| Formula | Space group | Case | experimental value | Method | Remark | Result |
|---|---|---|---|---|---|---|
| willemite-type zinc germanate | - | on the r2SCAN structure | band gap = 4.6 eV (willemite) | LC-ωPBE | - | calculated lowest direct bandgap 9.56 eV |
| zinc indium telluride (ZnIn2Te4) | I-4 | - | - | DFT-r2SCAN | - | cohesive energy E_coh 2.70 eV/atom |
| NaCl-type barium oxide | - | - | formation enthalpy = -548.1 kJ/mol, or -2.84 eV/atom (cubic, 298 K) | DFT-HSE06 | - | E_f -2.56 eV/atom |
| Eu3S4 | I-43d | - | volume = 22.14 Å³/atom (diffraction) | DFT-HSE06 | - | V/N 22.4 Å³ per atom |
| C15 ZrCr2 | - | - | bulk modulus = 162 GPa (C15) | HSEsol | - | compression modulus 93 GPa |
| BaMnO3 | P63mc | - | - | MS2 | - | calculated lowest direct bandgap 2.87 eV |
| tetragonal europium orthovanadate | I41/amd | on the r2SCAN structure | - | r²SCANh | - | calculated energy band gap 2.25 eV |
| Nd3Ni13B2 | P6/mmm | - | Nd3Ni13B2 (phase not stated): saturation moment per atom = 0.381 μB (4.2 K, at 9 T) | PBE0 | 4f moments left out | net magnetic moment μ 0.01 Bohr magnetons per atom |
| magnetite (Fe3O4) | Fd-3m | - | volume = 10.56 Å³/atom (diffraction) | DFT (LDA) | - | V/N 9.5 Å³ per atom |
| NaCl-type sodium iodide | - | - | NaI (Fm-3m): highest zone-centre phonon = 115 cm⁻¹ (film, far-infrared transmission) | rev-vdW-DF2 | without LO-TO splitting | highest optical phonon frequency at Γ 118 cm⁻¹ |
| spinel zinc gallate | Fd-3m | - | - | HSEsol | - | ω_max(Γ) with LO-TO splitting 732 cm⁻¹ |
| D019 Mn3Ge | - | - | a = 5.347 Å (D0_19, composition Mn3.4Ge) | DFT-r2SCAN | - | cell parameter a 5.350 Å; lattice parameter c 4.410 Å |